Computed values

Zr2N2Se (P63/mmc, no. 194) / r²SCAN / volume per atom: 15.3 Å3/atom
Cd2BaP2 (I4/mmm) / r²SCAN / volume per atom: 25.0 Å3/atom
Nb4Ru3Al (P4/mmm, no. 123) / HSE06 / volume per atom: 16.0 Å3/atom
BeCu2 (I4/mmm, no. 139) / r²SCAN / volume per atom: 10.2 Å3/atom
Be2CdZnTe4 (P3m1, no. 156) / r2SCAN+D3(BJ) / volume per atom: 26.5 Å3/atom
Fe2IrAl3 (P4/mmm) / SevenNet-l3i5 (machine-learned potential) / volume per atom: 12.4 Å3/atom
Sc2S2Te (Immm), +1.5% biaxial strain in the (100) plane / PBEsol / volume per atom: 24.6 Å3/atom
TaNbNi (Cmmm, no. 65) / PBEsol / volume per atom: 15.1 Å3/atom
YNi4Ge (Cmmm, no. 65) / MACE-MPA-0 (machine-learned potential) / volume per atom: 14.1 Å3/atom
Cs2LiInCl6 (Fm-3m, no. 225) / r²SCAN / volume per atom: 27.5 Å3/atom [observed: Cs2LiInCl6 (R-3m): volume = 28.02 Å³/atom (diffraction)]
W2MnS4Se2 (P3m1, no. 156) / r2SCAN+rVV10 (remark: not the ground state) / volume per atom: 19.4 Å3/atom
VAl (Cmcm, no. 63) / r²SCAN / volume per atom: 14.2 Å3/atom